We ran PBEsol on AlBiTe₃ (space group P2₁/m) (remark: without LO-TO splitting) and found that its highest zone-center phonon frequency is 381 cm-1.
When the (112̄0) Y₂TeS surface (space group P6₃/mmc) (6.0 Å thick) is calculated with PBEsol, the density of states within about 0.2 eV of the Fermi level is 0.508 states/eV per atom.
We ran optB88-vdW on a (101) slab of hafnium diantimonide (HfSb₂) (space group I4/mcm) (11.3 Å thick) and found that its density of states within about 0.2 eV of the Fermi level is 0.416 states/eV per atom.
We ran r2SCAN on Mo substituting for Cu in delafossite CuGaO2 (space group R-3m) (25% Mo) and found that its computed gap between filled and empty levels is 0.000 eV.
When the (101̄0) CuGe surface (space group P6₃/mmc) (13.1 Å thick) is calculated with HSE06, the density of states within about 0.2 eV of the Fermi level is 0.360 states/eV per atom.
We ran LDA+SOC on PtCoO₃ (space group Cmmm) and found that its density of states within about 0.4 eV of the Fermi level is 0.657 states/eV per atom, its largest spin moment on one atom is 2.435 μB and its largest orbital moment on one atom, in size is 0.253 μB.
We ran r2SCAN on Ba₃SiO (space group I4/mcm) and found that its computed band gap is 0.23 eV. In experiments on Ba3SiO (orthorhombic inverse perovskite, Pnma), the band gap is 0.62 eV (ceramic, 300 K, diffuse reflectance).
We ran r²SCAN+D3(BJ)-ATM on Y substituting for La in CaLa2Pd3 (space group P4/mmm) (1 in 8) and found that its substitution energy is -0.24 eV.